{"compound": "Li2TaNbO6", "space_group": "R3", "method": "SevenNet-l3i5 (machine-learned potential)", "volume [Å³/atom]": 11.0}
{"compound": "Zn6SeTe5", "space_group": "No. 156", "method": "PET-OMAD-S+D3(BJ) (machine-learned potential)", "volume [Å³/atom]": 26.1}
{"compound": "NbW2MoS5Te3", "space_group": "Pm", "system": "-3% biaxial strain in the (001) plane", "method": "rev-vdW-DF2", "volume [Å³/atom]": 20.0}
{"compound": "C15 ZrMo2", "system": "-0.8% [110] uniaxial strain", "method": "DFT-PBEsol", "volume [Å³/atom]": 17.8, "observed": "unstrained ZrMo2 (Fd-3m): volume 18.20 Å³/atom (diffraction)"}
{"compound": "In4Ga2P3As3", "space_group": "No. 8", "system": "-0.75% [001] uniaxial strain", "method": "DFT-PBEsol", "volume [Å³/atom]": 24.8}
{"compound": "In5Al2As5Sb2", "space_group": "No. 160", "method": "DFT-PBEsol", "volume [Å³/atom]": 28.4}
{"compound": "SnGe (tin germanide)", "space_group": "No. 53", "system": "-0.5% equibiaxial strain in (001)", "method": "PET-OMAD-S (machine-learned potential)", "volume [Å³/atom]": 28.2}
{"compound": "MnFeNi", "space_group": "P3m1", "system": "-1.5% uniaxial strain along [0001]", "method": "MEAM (force field)", "volume [Å³/atom]": 11.7}
{"compound": "Ru-Ni compound RuNi", "space_group": "No. 166", "method": "DFT-PBEsol", "volume [Å³/atom]": 12.0}
{"compound": "CaSnO3", "space_group": "R3m", "method": "DFT-r2SCAN", "volume [Å³/atom]": 13.1, "observed": "CaSnO3 (Pm-3m): volume 10.97 Å³/atom (diffraction)"}
{"compound": "Na2Zn2SiSe", "space_group": "No. 99", "system": "+1.5% equibiaxial strain in (001)", "method": "PET-OMAD-S (machine-learned potential)", "volume [Å³/atom]": 20.8}
{"compound": "In6Se7 (indium selenide)", "space_group": "No. 11", "method": "PET-OMat-S (machine-learned potential)", "volume [Å³/atom]": 27.2, "observed": "In6Se7 (P21): volume 25.55 Å³/atom (diffraction)"}
{"compound": "WCrN", "space_group": "P4/nmm", "method": "DFT-PBE", "volume [Å³/atom]": 10.8}
{"compound": "VW3Ge4Si4", "space_group": "No. 44", "method": "DFT-PBE", "volume [Å³/atom]": 14.4}
{"compound": "Ru3IrCo3", "space_group": "P3m1", "method": "PET-OMat-S (machine-learned potential)", "volume [Å³/atom]": 12.8}
{"compound": "PbCaZrTiO6", "space_group": "No. 216", "method": "DFT-PBE", "volume [Å³/atom]": 13.2}
{"compound": "Co-Ni-Al compound Co4NiAl5", "space_group": "No. 83", "system": "-1.2% equibiaxial strain in (001)", "method": "DFT-PBEsol", "volume [Å³/atom]": 11.3}
{"compound": "h-BN", "space_group": "P63/mmc", "system": "-1.6% uniaxial strain along [1-100]", "method": "rVV10", "volume [Å³/atom]": 9.0, "observed": "unstrained BN (P63/mmc): volume 9.04 Å³/atom (diffraction)"}
{"compound": "TiNbCSn", "space_group": "No. 156", "system": "at 0.5 GPa", "method": "MACE-MPA-0 (machine-learned potential)", "volume [Å³/atom]": 18.0}
{"compound": "InGa3O6 (indium gallium oxide)", "space_group": "No. 8", "system": "-1% [100] uniaxial strain", "method": "GFN1-xTB (tight binding)", "volume [Å³/atom]": 11.8}
{"compound": "Y3InN4 (yttrium indium nitride)", "space_group": "No. 166", "system": "-2.4% [0001] uniaxial strain", "method": "DFT-PBEsol", "volume [Å³/atom]": 13.6}
{"compound": "NbTi2Ni2Si3 (niobium titanium nickel silicide)", "space_group": "No. 6", "method": "LAK", "volume [Å³/atom]": 14.4}
{"compound": "Ta3B2Si", "space_group": "No. 164", "system": "+2.4% [0001] uniaxial strain", "method": "DFT (LDA)", "volume [Å³/atom]": 13.3}
{"compound": "Sn2SSe", "space_group": "No. 166", "method": "SevenNet-0 (machine-learned potential)", "volume [Å³/atom]": 26.4}